palmierite-type Ba3Nb2O8 (R-3m): theory against experiment

Volume: calculated: r²SCANh 17.36 Å³/atom; r²SCAN 17.43 Å³/atom; SG4 17.03 Å³/atom; GGA-PBEsol 16.98 Å³/atom; rSCAN 17.32 Å³/atom; r²SCAN0 17.23 Å³/atom; PET-OMAD-S (machine-learned potential) 17.08 Å³/atom; DFT-LDA 16.35 Å³/atom; PET-OMat-S+D3(BJ) (machine-learned potential) 17.79 Å³/atom; GGA-PBE 17.92 Å³/atom; MACE-MPA-0 (machine-learned potential) 18.37 Å³/atom; r²SCAN+rVV10 17.13 Å³/atom; HSE 17.47 Å³/atom; MS2 17.48 Å³/atom | experiment: 17.29 Å³/atom (diffraction)
Lattice constant a: calculated: r²SCAN 6.062 Å; HSE 6.093 Å; GGA-PBEsol 6.017 Å; GGA-PBE 6.136 Å | experiment: 6.048 Å (diffraction)
Lattice constant c: calculated: HSE 21.19 Å; GGA-PBE 21.44 Å; GGA-PBEsol 21.28 Å; r²SCAN 21.36 Å | experiment: 21.289 Å (diffraction)